r²SCAN+SOC gives tetragonal ZrGa2Al(100) surface [I-4m2, No. 119] (t_film = 3.9 Å) an E_vac − EF of 4.22 eV.

PBEsol gives cubic BaSrPdAg [F-43m, No. 216] (remark: without LO-TO splitting) a highest phonon wavenumber at q = 0 (without LO–TO splitting) of 112 cm^-1.

r2SCAN predicts that the neutral Ga_Al defect (site 1 of 3) in tetragonal YGaAl6N8 [P-42m, No. 111] (supercell size: 32 atoms) has an average outward displacement of the defect's nearest neighbors of 0.051 angstrom and a maximum change in position of a host atom of 0.058 angstrom.

HSE12s predicts that rhombohedral Hf3ZrN3(11-20) surface [R3m, No. 160] (t_film = 8.0 Å) has a calculated band gap of 0.00 eV.

PBEsol predicts that the neutral N_i defect in hexagonal LaCoNi [P-6m2, No. 187] (supercell size: 24 atoms) has a maximum change in position of a host atom of 0.217 angstrom.

SG4 predicts that rhombohedral ordered Mg1.5Zn1.5La(11-20) surface [R3m, No. 160] (t_film = 12.5 Å) (remark: doubtful: it includes the strain energy of another functional's geometry) has a specific surface energy of 1.04 J/m².

PBEsol predicts that a film with its surfaces parallel to the (311) planes of dilithium oxide (Li2O) (~14 Å thick, outermost Li replaced by Ag) has a calculated band gap of 1.11 eV.

HSE06 predicts that tetragonal YMn2Ga4(101) surface [I4/mmm, No. 139] (t_film = 8.0 Å) has a density of states within about 0.2 eV of the Fermi energy of 0.361 states/eV per atom, a spin polarization near EF of -12.45 % and a max. atomic spin moment ms of 4.382 Bohr magnetons.

r2SCAN predicts that hexagonal Pd5AgSn3(10-10) surface [P6_3/mcm, No. 193] (t_film = 13.7 Å) (remark: doubtful) has a density of states within about 0.2 eV of the Fermi energy of 0.372 states/eV per atom.

r2SCAN predicts that monoclinic CsHg2TlTe2Se2 [C2, No. 5] has a mean separation ⟨d⟩ between tellurium and its 2 closest neighbors of 2.765 angstrom and a mean separation ⟨d⟩ between selenium and its 2 closest neighbors of 2.591 angstrom.

OFR2 gives Au5In [R32] a density of states within about 0.4 eV of the Fermi energy of 0.300 states/eV per atom.

SevenNet-l3i5 (machine-learned potential) gives the neutral Ru_Y defect (next to 6 Rh and 2 Ru) in orthorhombic Y6RuRh5 [Cmmm, No. 65] (relative to the pure elements, supercell of 36 atoms) a formation enthalpy of 2.65 eV.

HSE06 gives hexagonal ordered PdIn0.5Ga0.5 [P6_3/mmc, No. 194] a calculated band gap of 0.00 eV.

PBEsol gives Ge substituting for P (next to 1 B) in InAlBP3 [P3m1] (1 in 27) a substitution energy of 2.00 eV.

LDA+U gives the Zn_Li defect (site 1 of 2) in rhombohedral Li2PbGeCl6 [R3, No. 146] (substitution level 1/6) a total magnetic moment per cell of 1 Bohr magnetons and a max. atomic spin moment ms of 0.466 Bohr magnetons.

SevenNet-0 (machine-learned potential) gives rhombohedral AuCrTe2 [R-3m, No. 166] a ΔEf of -0.18 eV/atom.

PBEsol gives orthorhombic ScTa2Ru [Immm, No. 71] a bulk modulus B0 of 178 GPa.

PBEsol predicts that rhombohedral Ti2Cr2C3N(11-20) surface [R-3m, No. 166] (t_film = 4.4 Å) has an E_vac − EF of 4.26 eV.

HSE06+D3(BJ) predicts that a sheet of WSTe [Imm2] (2 layers) has a VBM depth below vacuum of 5.13 eV.

HSE06 predicts that the neutral Al_i defect in orthorhombic La2Pt4AlSi3 [C222, No. 21] (supercell size: 30 atoms) has a density of states within about 0.4 eV of the Fermi energy of 0.341 states/eV per atom.

PET-OMat-S (machine-learned potential) gives tetragonal Hg2Mo2Ni3Ir [I4mm, No. 107] a vt (polycrystal) of 2.125 km s⁻¹ and a θD from elastic constants of 288.2 K.

OFR2 predicts that the Zn_Ag defect in cubic PtAg3 [Pm-3m, No. 221] (substitution level 1/24) has a density of states within about 0.4 eV of the Fermi energy of 0.291 states/eV per atom.

LDA predicts that monoclinic PbBiO2F [P2_1/m, No. 11] has a me* of 0.50 m0.

r2SCAN predicts that orthorhombic ScHfZr2 [Pnma, No. 62] has a density of states within about 0.4 eV of the Fermi energy of 0.922 states/eV per atom.

vdW-DF2 predicts that KLiSe [P4/nmm] has a single-crystal elastic constant C44 of 13.24 GPa, a ν (Hill average) of 0.246, a polycrystalline P-wave velocity of 4.071 km s⁻¹, a vt (polycrystal) of 2.364 km s⁻¹ and a θD from elastic constants of 264.7 K.

r²SCAN+SOC gives the neutral Mg_i defect in hexagonal Mg7Ga4 [P-6m2, No. 187] (supercell size: 33 atoms) a density of states within about 0.4 eV of the Fermi energy of 0.296 states/eV per atom.

PET-OMAD-S (machine-learned potential) gives the neutral Va_Pd defect (site 1 of 4) in trigonal Pd13Tl9 [P-3m1, No. 164] (44-atom cell, Tl-rich growth conditions) a formation enthalpy of 0.75 eV.

revTPSS predicts that monoclinic WAlSe4 [C2/m, No. 12] has a calculated band gap of 0.00 eV.

HLE17 gives rhombohedral TiMo4 [R-3m, No. 166] a density of states within about 0.2 eV of the Fermi energy of 0.661 states/eV per atom.

BEEF-vdW predicts that tetragonal Zr2N(110) surface [I4_1/amd, No. 141] (t_film = 7.9 Å) (remark: doubtful: it includes the strain energy of another functional's geometry) has a specific surface energy of 2.30 J/m².

PBEsol gives rhombohedral Mg5Y [R32, No. 155] an a of 5.564 angstrom, a c-axis lattice parameter of 16.42 angstrom, a ρ of 2.381 g cm⁻³, a mean NN distance of 3.205 angstrom and a closest atom–atom distance of 3.197 angstrom.

DD-RSH-CAM predicts that the Ag_Sn defect in 2H-stannic sulfide (substitution level 1/9) has a calculated largest gap near EF of 0.874 eV, a calculated energy separation between the highest filled and lowest empty states of 0.000 eV, a total magnetic moment per cell of 0.991 Bohr magnetons and a max. atomic spin moment ms of 0.185 Bohr magnetons. In the lab, undoped SnS2 (P-3m1) shows a band gap of 2.28 eV (single crystal, XPS and inverse photoemission).